WC predicts that Te (Pm$\bar{3}$m) has an average volume per atom of 31 Å3/atom. When Te (P3121) is measured, the volume is 33.94 Å³/atom (diffraction).
r²SCAN gives SnGeSb$_{2}$Te$_{2}$Se$_{3}$ (Cm) an average volume per atom of 30 Å3/atom.
PET-MAD-S 1.6 (machine-learned potential) gives TiHfCN (R3m) an average volume per atom of 11 Å3/atom.
MACE-MPA-0 (machine-learned potential) predicts that HfZrGe2O8 (I-4) has an average volume per atom of 11 Å3/atom.
PET-OMat-S (machine-learned potential) predicts that Si3CGe2 (P3m1) has an average volume per atom of 18 Å3/atom.
GGA-PBEsol gives Na2PdAuPb2 (F222) an average volume per atom of 23 Å3/atom.
GGA-PBEsol gives quartz (SiO$_{2}$) (P3$_{2}$21) an average volume per atom of 13 Å3/atom. Experiment gives it a volume of 12.58 Å³/atom (diffraction).
GGA-PBE predicts that normal spinel Mg$_{2}$SnO$_{4}$ has an average volume per atom of 12 Å3/atom.